PBEsol gives V6InSb [Pm-3] a mean atomic volume of 14.6 Å3/atom.
evGW0@r2SCAN predicts that SbF3 [Ama2, orthorhombic] (at 1.5 GPa) (remark: doubtful: the step to a band edge, which was taken from another method's bands, may not hold here) has a theoretical band-gap energy of 7.26 eV. In experiments on SbF3 (Ama2) at ambient pressure, the optical gap is 4.3 eV (UV-vis-NIR absorption edge).
HSE06 gives TiAlC2 [P4/mmm, tetragonal] (at the lattice parameters of HfAlC2) a DOS near EF (about ±0.2 eV) of 0.407 states/eV per atom and a mean magnitude of the group velocity on the Fermi surface of 5.709 10⁵ m/s.
PBEsol gives TiPtSi [F-43m, cubic] (at 8 GPa) a mean atomic volume of 15.9 Å3/atom.
r2SCAN+SOC gives Ba3Mg2As4 [C2/m, monoclinic] a mean atomic volume of 29.7 Å3/atom.
PET-OMAD-S (machine-learned potential) predicts that KLiHgSe2 [I-4m2, tetragonal] has a formation energy of -0.87 eV/atom.
r²SCAN predicts that CsRb2YI6 [R3, rhombohedral] has a formation energy of -1.85 eV/atom.
LDA predicts that TaGe2 [P6222, hexagonal] has a DOS near EF (about ±0.4 eV) of 0.320 states/eV per atom.
r²SCAN predicts that PdTe5 [P2/m, monoclinic] (sheared by +5.4% between the [100] and [010] axes) (remark: without LO-TO splitting) has a highest-frequency Γ mode without LO–TO splitting of 176 cm^-1.
r²SCAN gives HfTi2Rh3Ni2B [Amm2, orthorhombic] a density of 9.976 g/cm3, a mean nearest-neighbor separation of 2.380 Å, an a of 2.964 Å, a unit-cell parameter b of 11.78 Å, a cell length c of 6.784 Å and an average nearest-neighbor distance around Hf (CN = 13) of 2.774 Å.
rVV10 predicts that Sc3VO4Cl4 [Fmm2] has a mean atomic volume of 18.1 Å3/atom.
HSE06 predicts that TaMo2Ga [P4/mmm] has a mean atomic volume of 15.9 Å3/atom.
PBEsol predicts that TaWRe2P4 [Fmm2, orthorhombic] has a lowest optical-branch frequency at the BZ center (negative for an imaginary mode) of 86.84 cm^-1.
HSE06 predicts that YCuP2 [I-4m2, tetragonal] (remark: doubtful) has a mean magnitude of the group velocity on the Fermi surface of 6.095 10⁵ m/s.
rVV10 predicts that SnTe [Pnma] has a mean atomic volume of 34.1 Å3/atom. In the lab, SnTe (Fm-3m) shows a volume of 31.11 Å³/atom (diffraction).
RPA@r2SCAN predicts that Mo2B3 [Imm2] has a formation energy of -0.37 eV/atom.